Simulation summary

Q: What does HSE06@PBE give for the (010) surface of monoclinic KO3Cl (space group P21/m) (5.6 Å film)?
A: The calculated smallest direct gap is 7.054 eV.
As measured, bulk KO3Cl (P21/m) has a band gap of 8.0 eV (reflection and photoemission yield spectra).

Q: What does HSE06@PBE give for a slab cut parallel to the (110) plane of GaP (thickness ≈ 10 Å)?
A: The calculated smallest direct gap is 2.369 eV.

Q: What does RPBE give for the (11-20) surface of MgGeN2 (space group P3m1) (6.4 Å film)?
A: The calculated smallest direct gap is 1.139 eV.
When MgGeN2 (Pna21) is measured, the band gap is 4.28 eV (film, optical transmittance).

Q: What does HSE06@PBE give for LiF (space group Fm-3m)?
A: The calculated smallest direct gap is 11.44 eV.
Measurements on it find an optical gap of 12.6 eV (lowest exciton).

Task: estimate the HSE06@PBE result for a (11-20) slab of Al2CO (space group P-6m2, hexagonal) (3.5 Å slab).
Answer: calculated smallest direct gap 3.561 eV

Task: estimate the HSEsol result for a (11-20) slab of MgZn3O4 (space group R3m, rhombohedral) (4.8 Å slab).
Answer: calculated smallest direct gap 3.396 eV
As measured, MgZn3O4 (alloy, P63mc) has a band gap of 3.83 eV (film, optical absorption).

Q: What does WC give for LiNbO3 (space group C2/c, monoclinic)?
A: The calculated smallest direct gap is 3.616 eV.
When LiNbO3 (R3c) is measured, the smallest direct gap is 3.9 eV (single crystal, 298 K, direct transition).

Q: What does HSE06@PBE give for the (001) surface of Al4GeO8 (space group C2/m) (22.8 Å film)?
A: The calculated smallest direct gap is 3.993 eV.

Task: estimate the DFT-LDA result for a 2D form of InSb2S4Cl (space group C2/m, monoclinic) (number of layers: 2).
Answer: calculated smallest direct gap 1.448 eV
In the lab, bulk InSb2S4Cl (C2/m) shows a band gap of 1.8 eV (UV-vis diffuse reflectance).

Task: estimate the GGA-PBE result for the (100) surface of In5PAs4 (space group I-4m2) (6.5 Å film).
Answer: calculated smallest direct gap 0.856 eV

Q: What does HSE06@PBE give for monoclinic InGaO3 (space group C2/m)?
A: The calculated smallest direct gap is 3.428 eV.
Experimentally, InGaO3 (C2/m) has a band gap of 3.3 eV (β-Ga2O3 type, approximate).

Task: estimate the GGA-PBEsol result for rhombohedral BiAlO3 (space group R3c).
Answer: calculated smallest direct gap 2.943 eV

Q: What does HSE06 hybrid DFT give for Cs2PdC2 (space group P-3m1, trigonal)?
A: The calculated smallest direct gap is 2.560 eV.

Task: estimate the HSE06 hybrid DFT result for a 2D form of Sc2Te3 (space group R-3m, rhombohedral) (1 layer thick).
Answer: calculated smallest direct gap 1.892 eV

Task: estimate the HSE06@PBE result for the (11-20) surface of CdHgBe2S4 (space group P3m1) (9.3 Å film).
Answer: calculated smallest direct gap 2.558 eV

Q: What does HSE06+D3(BJ) give for a (001) slab of rock-salt BaSe (space group Fm-3m, cubic) (6.6 Å slab)?
A: The calculated smallest direct gap is 2.939 eV.
Experiment gives bulk BaSe (NaCl structure, Fm-3m) a smallest direct gap of 3.66 eV (2 K, at X).

Task: estimate the DFT-LDA result for a (001) slab of rock-salt ScN (space group Fm-3m, cubic) (6.8 Å slab) (remark: doubtful: the gap is so narrow that the bands may be crossed or inverted).
Answer: calculated smallest direct gap 0.066 eV
In experiments on bulk ScN (rock-salt, Fm-3m), the smallest direct gap is 2.1 eV.

Task: estimate the PBE0@PBE result for a (11-20) slab of wurtzite AlP (space group P63mc, hexagonal) (7.7 Å slab).
Answer: calculated smallest direct gap 3.263 eV
Experiment gives bulk AlP (zincblende, F-43m) a smallest direct gap of 3.63 eV (4 K, optical).

Q: What does HSE06+D3(BJ) give for a (0001) slab of Li3Bi (space group P63/mmc, hexagonal) (17.0 Å slab)?
A: The calculated smallest direct gap is 1.391 eV.

Q: What does r2SCAN meta-GGA give for a (10-10) slab of wurtzite AlN (10.8 Å slab)?
A: The calculated smallest direct gap is 3.265 eV.
In the lab, bulk AlN (wurtzite, P63mc) shows a band gap of 6.2 eV (298 K).

Q: What does r2SCAN meta-GGA give for a (0001) slab of phenacite-type Ge3N4 (6.2 Å slab)?
A: The calculated smallest direct gap is 1.561 eV.

Task: estimate the PBE+D3(BJ) result for a 2D form of WMoSe4 (space group Pmma, orthorhombic) (number of layers: 3).
Answer: calculated smallest direct gap 1.209 eV
Experiment gives bulk WMoSe4 (alloy, P63/mmc) a smallest direct gap of 1.56 eV (optical absorption at room temperature).

Q: What does GGA-PBEsol give for Ta2O5 (space group Pmmn, orthorhombic)?
A: The calculated smallest direct gap is 2.780 eV.
Experiment gives Ta2O5 (Amm2) a band gap of 4.0 eV (powder, diffuse reflectance).

Task: estimate the HSE06@PBE result for the (11-20) surface of InGaN2 (space group P3m1) (6.7 Å film).
Answer: calculated smallest direct gap 1.815 eV
Measurements on In0.5Ga0.5N (alloy, wurtzite, P63mc) find a band gap of 1.75 eV (film, 295 K, optical absorption).